Simulation summary

r²SCAN+rVV10 predicts that graphite (C) (#194) has a volume of 8.7 Å³/atom. Experimentally, it has a volume of 8.82 Å³/atom (diffraction).

r²SCAN+rVV10 predicts that I4/mmm TiAl3(101) on I-42d CuGaTe2(110) (remark: this method failed a lab check: work of separation) has a work per unit area to separate the interface into two free surfaces of 1.89 J/m^2.

r²SCAN+rVV10 gives P63/mmc Li3As(0001) on F-43m InP(111)B a work per unit area to separate the interface into two free surfaces of 1.35 J/m^2, a minimum interfacial distance of 2.60 Å and an interface dipole of -1.35 eV.

r2SCAN meta-GGA gives La5Ga2Bi (#140) a bulk modulus B0 of 41 GPa.

r²SCAN+rVV10 with HSE06 band edges predicts that Fm-3m SrO(100) on I4/mmm Ba4As2O(001), fit 2 has a valence band step from Ba4As2O to SrO of -2.27 eV and a conduction band step from Ba4As2O to SrO of 1.38 eV.

r²SCAN+rVV10 with HSE06 band edges predicts that a bilayer with ZrSe2 on top of MoSe2 has a conduction band step from MoSe2 to ZrSe2 of -1.05 eV.

r²SCAN+rVV10 predicts that a film of TaN(11-20) [P-6m2] on rhombohedral Fe2O3(0001) (remark: this method failed a lab check: work of separation) has a work per unit area to separate the interface into two free surfaces of 3.99 J/m^2.

r²SCAN+rVV10 with HSE06's edges gives ZrTi2Ni (#63) a ΦBn at the GaN(10−10) interface (r2SCAN+rVV10, HSE06 band edges) of 1.21 eV and a hole Schottky barrier in contact with GaN(10−10) from r2SCAN+rVV10 using HSE06 band edges of 2.03 eV.